Calculated properties

1. hexagonal PtIrMn₆ (No. 187), ε_biax = +0.5% in the (0001) plane: DFT (PBE) cell parameter a 5.224 angstrom, c lattice constant 4.028 angstrom, crystal density 12.51 g/cm³, mean nearest-neighbour distance 2.438 angstrom, shortest bond length from Ir to its first coordination sphere 2.593 angstrom, longest Ir–X distance (X = first-shell neighbor) 2.615 angstrom
2. orthorhombic ordered Ta₀.₅Nb₀.₅N (No. 25), ε_biax = +3% in the (001) plane: DFT (PBEsol) cell parameter a 2.951 angstrom, unit-cell parameter b 3.019 angstrom, c lattice constant 4.995 angstrom, crystal density 11.27 g/cm³, mean nearest-neighbour distance 2.227 angstrom, shortest bond length from Ta to its first coordination sphere 2.212 angstrom
3. cubic Ta₃HfC₄ (No. 221), at 5 GPa: DFT (PBE) cell parameter a 4.493 angstrom, crystal density 14.09 g/cm³, mean nearest-neighbour distance 2.246 angstrom, shortest bond length from C to its first coordination sphere 2.246 angstrom, longest C–X distance (X = first-shell neighbor) 2.246 angstrom, relative change in volume ΔV/V_0 -1.574 %
4. Zr3VO8 (Pm-3m), at 8 GPa: DFT (PBEsol) cell parameter a 4.937 angstrom, crystal density 6.247 g/cm³, mean nearest-neighbour distance 2.104 angstrom, shortest bond length from V to its first coordination sphere 2.086 angstrom, longest V–X distance (X = first-shell neighbor) 2.086 angstrom, relative change in volume ΔV/V_0 -2.909 %
5. monoclinic Ga₆Se₇ (No. 11): DFT (PBEsol) cell parameter a 8.785 angstrom, unit-cell parameter b 3.825 angstrom, c lattice constant 16.59 angstrom, crystal density 5.870 g/cm³, mean nearest-neighbour distance 2.545 angstrom, lattice parameter β (conventional cell) 99.78 °
6. tetragonal SRO327: DFT (PBE) cell parameter a 3.970 angstrom, c lattice constant 20.44 angstrom, crystal density 5.948 g/cm³, mean nearest-neighbour distance 2.136 angstrom, shortest bond length from Sr to its first coordination sphere 2.452 angstrom, longest Sr–X distance (X = first-shell neighbor) 2.818 angstrom; vs lab value: a = 3.887, c = 20.732 Å (295 K, powder X-ray diffraction)
7. GaAlAsP (Cm): DFT (r2SCAN) cell parameter a 6.821 angstrom, unit-cell parameter b 11.81 angstrom, c lattice constant 6.819 angstrom, crystal density 3.897 g/cm³, mean nearest-neighbour distance 2.389 angstrom, lattice parameter β (conventional cell) 109.5 °
8. HfTiV2O8 (Pm), -1% biaxial strain in the (001) plane: DFT (PBEsol) cell parameter a 5.801 angstrom, unit-cell parameter b 3.760 angstrom, c lattice constant 9.070 angstrom, crystal density 3.830 g/cm³, mean nearest-neighbour distance 1.825 angstrom, shortest bond length from Hf to its first coordination sphere 1.915 angstrom
9. orthorhombic NiCrMnO₄ (No. 63): PBE+U cell parameter a 5.832 angstrom, unit-cell parameter b 8.904 angstrom, c lattice constant 6.455 angstrom
10. monoclinic AlGa₃In₂N₆ (No. 6), ε_biax = -1.5% in the (001) plane: DFT (PBE) cell parameter a 5.647 angstrom, unit-cell parameter b 3.261 angstrom, c lattice constant 8.250 angstrom, crystal density 6.009 g/cm³, mean nearest-neighbour distance 1.968 angstrom, shortest bond length from In to its first coordination sphere 2.093 angstrom
11. orthorhombic Co₂Cr₂LuB (No. 35): DFT (PBE) cell parameter a 4.994 angstrom, unit-cell parameter b 8.821 angstrom, c lattice constant 6.773 angstrom
12. tetragonal CuNaSe (No. 129), under uniaxial strain of -2.4% in the [110] direction: DFT (PBEsol) cell parameter a 3.996 angstrom, c lattice constant 6.838 angstrom, crystal density 5.036 g/cm³, mean nearest-neighbour distance 2.634 angstrom, shortest bond length from Se to its first coordination sphere 2.506 angstrom, longest Se–X distance (X = first-shell neighbor) 2.506 angstrom; vs lab value: unstrained CuNaSe (P4/nmm): a = 4.1, c = 6.82 Å (diffraction)
13. orthorhombic Ni₄B₃, ε_biax = +0.8% in the (010) plane: DFT (PBEsol) cell parameter a 11.90 angstrom, unit-cell parameter b 2.952 angstrom, c lattice constant 6.544 angstrom, crystal density 7.718 g/cm³, mean nearest-neighbour distance 1.987 angstrom, shortest bond length from B to its first coordination sphere 1.779 angstrom; vs lab value: Ni4B3 (Pnma): a = 11.954, b = 2.982, c = 6.568 Å (diffraction, on the paper's own axes); unstrained Ni4B3 (o-Ni4B3, orthorhombic, Pnma): density = 7.55 g/cm³
14. orthorhombic AlPtLa₂Si₂ (No. 44): DFT (PBE) cell parameter a 4.253 angstrom, unit-cell parameter b 4.307 angstrom, c lattice constant 14.91 angstrom, crystal density 6.762 g/cm³, mean nearest-neighbour distance 2.709 angstrom
15. tetragonal GaZn₂Zr (No. 123): DFT (PBEsol) cell parameter a 3.963 angstrom, c lattice constant 4.090 angstrom, crystal density 7.541 g/cm³, mean nearest-neighbour distance 2.802 angstrom
16. orthorhombic Mo₃NbSe₈ (No. 25): r²SCAN+D3(BJ) cell parameter a 3.345 angstrom, unit-cell parameter b 12.86 angstrom, c lattice constant 5.794 angstrom, crystal density 6.747 g/cm³, mean nearest-neighbour distance 2.537 angstrom, shortest bond length from Nb to its first coordination sphere 2.562 angstrom
17. monoclinic Sn₄Ni₄AuAg (No. 6): DFT (LDA) cell parameter a 5.240 angstrom, unit-cell parameter b 4.213 angstrom, c lattice constant 7.311 angstrom, crystal density 10.44 g/cm³, mean nearest-neighbour distance 2.545 angstrom, lattice parameter β (conventional cell) 90.04 °
18. trigonal Mo₃W₂HfN₆ (No. 164), at 2 GPa: DFT (PBEsol) cell parameter a 2.854 angstrom, c lattice constant 17.13 angstrom, crystal density 12.62 g/cm³, mean nearest-neighbour distance 2.166 angstrom, shortest bond length from Mo to its first coordination sphere 2.154 angstrom, longest Mo–X distance (X = first-shell neighbor) 2.191 angstrom
19. trigonal TaSiC₂ (No. 156): DFT (PBEsol) cell parameter a 3.199 angstrom, c lattice constant 16.45 angstrom, crystal density 7.962 g/cm³, mean nearest-neighbour distance 1.957 angstrom
20. monoclinic ordered In₀.₅Ga₀.₂₅Al₀.₂₅N (No. 7), ε_biax = +0.8% in the (001) plane: DFT (PBEsol) cell parameter a 5.764 angstrom, unit-cell parameter b 6.738 angstrom, c lattice constant 5.700 angstrom, crystal density 6.055 g/cm³, mean nearest-neighbour distance 1.981 angstrom, shortest bond length from N to its first coordination sphere 1.911 angstrom
21. orthorhombic Ni₂PtFe (No. 47): DFT (LDA) cell parameter a 2.582 angstrom, unit-cell parameter b 3.474 angstrom, c lattice constant 5.174 angstrom, crystal density 13.18 g/cm³, mean nearest-neighbour distance 2.462 angstrom, shortest bond length from Pt to its first coordination sphere 2.570 angstrom
22. MnP-type cobalt monoarsenide, ε_biax = -3% in the (001) plane: DFT (PBE) cell parameter a 5.107 angstrom, unit-cell parameter b 3.389 angstrom, c lattice constant 6.057 angstrom, crystal density 8.480 g/cm³, mean nearest-neighbour distance 2.304 angstrom, shortest bond length from As to its first coordination sphere 2.304 angstrom; vs lab value: CoAs (Pnma): a = 5.286, b = 3.488, c = 5.867 Å (diffraction, on the paper's own axes); unstrained CoAs (orthorhombic, Pnma): density = 8.22 g/cm³ (298 K)
23. TiAl (P-6m2): DFT (PBE) cell parameter a 2.880 angstrom, c lattice constant 4.645 angstrom, crystal density 3.725 g/cm³, mean nearest-neighbour distance 2.856 angstrom, shortest bond length from Ti to its first coordination sphere 2.856 angstrom, longest Ti–X distance (X = first-shell neighbor) 2.880 angstrom; vs lab value: TiAl (P4/mmm): density = 3.91 g/cm³
24. YScGaN3 (Imm2): DFT (PBEsol) cell parameter a 3.196 angstrom, unit-cell parameter b 4.663 angstrom, c lattice constant 9.493 angstrom, crystal density 5.766 g/cm³, mean nearest-neighbour distance 2.193 angstrom, shortest bond length from Sc to its first coordination sphere 2.182 angstrom
25. hexagonal TiCo₆SiGe₅ (No. 183), under uniaxial strain of +1.5% in the [0001] direction: DFT (PBEsol) cell parameter a 4.904 angstrom, c lattice constant 7.732 angstrom, crystal density 8.174 g/cm³, mean nearest-neighbour distance 2.427 angstrom, shortest bond length from Co to its first coordination sphere 2.389 angstrom, longest Co–X distance (X = first-shell neighbor) 2.551 angstrom
26. monoclinic GaBiO₃ (No. 12), under uniaxial strain of -0.8% in the [001] direction: DFT (PBE) cell parameter a 12.43 angstrom, unit-cell parameter b 3.240 angstrom, c lattice constant 7.114 angstrom, crystal density 7.870 g/cm³, mean nearest-neighbour distance 2.052 angstrom, shortest bond length from O to its first coordination sphere 1.947 angstrom
27. monoclinic NiPt₂CoSi₄ (No. 6): DFT (PBEsol) cell parameter a 5.305 angstrom, unit-cell parameter b 3.409 angstrom, c lattice constant 5.832 angstrom, crystal density 9.762 g/cm³, mean nearest-neighbour distance 2.306 angstrom, lattice parameter β (conventional cell) 90.14 °
28. trigonal NbSiC₂ (No. 156), ε_biax = +1% in the (0001) plane: DFT (r2SCAN) cell parameter a 3.256 angstrom, c lattice constant 10.86 angstrom, crystal density 4.832 g/cm³, mean nearest-neighbour distance 1.966 angstrom, shortest bond length from C to its first coordination sphere 1.869 angstrom, longest C–X distance (X = first-shell neighbor) 2.179 angstrom
29. hexagonal AlTa₃C₂ (No. 194): DFT (PBEsol) cell parameter a 3.078 angstrom, c lattice constant 19.14 angstrom, crystal density 12.56 g/cm³, mean nearest-neighbour distance 2.292 angstrom; vs lab value: a = 3.09, c = 19.15 Å (MAX phase), density = 12.2 g/cm³ (theoretical density from lattice parameters)
30. K2PbCuCl6 (Fm-3m), at 0.5 GPa: DFT (r2SCAN) cell parameter a 10.28 angstrom, crystal density 3.439 g/cm³, mean nearest-neighbour distance 2.687 angstrom, shortest bond length from Cu to its first coordination sphere 2.410 angstrom, longest Cu–X distance (X = first-shell neighbor) 2.410 angstrom, relative change in volume ΔV/V_0 -1.416 %
31. β-LiAl (Fd-3m): DFT (PBEsol) cell parameter a 6.321 angstrom, crystal density 1.785 g/cm³, mean nearest-neighbour distance 2.737 angstrom, shortest bond length from Li to its first coordination sphere 2.737 angstrom, longest Li–X distance (X = first-shell neighbor) 2.737 angstrom; vs lab value: a = 6.37 Å (δ, cubic), density = 1.725 g/cm³ (δ, cubic)
32. AlB4N4P (R3m), +1.5% biaxial strain in the (0001) plane: DFT (PBE) cell parameter a 2.863 angstrom, c lattice constant 34.76 angstrom, crystal density 3.174 g/cm³, mean nearest-neighbour distance 1.639 angstrom, shortest bond length from P to its first coordination sphere 1.838 angstrom, longest P–X distance (X = first-shell neighbor) 1.964 angstrom